{"formula": "La₃Mg", "sg": "Pm3̄m", "xc": "r2SCAN", "E_f [eV/atom]": -0.04}
{"formula": "ThCr2Si2-type BaRu₂As₂", "xc": "PBEsol", "lattice parameter a [angstrom]": 4.148, "unit-cell parameter c [angstrom]": 12.11, "D_calc [g cm⁻³]": 7.801, "average nearest-neighbor distance [angstrom]": 2.618, "experiment": "a = 4.152, c = 12.25 Å (ThCr2Si2-type tetragonal, 300 K, powder XRD)"}
{"formula": "PbSn₄S₅", "sg": "I4/mmm", "xc": "vdW-DF", "volume [Å^3/atom]": 27.6}
{"formula": "GaAlS3", "sg": "Cm", "xc": "PBE", "E_f [eV/atom]": -0.83}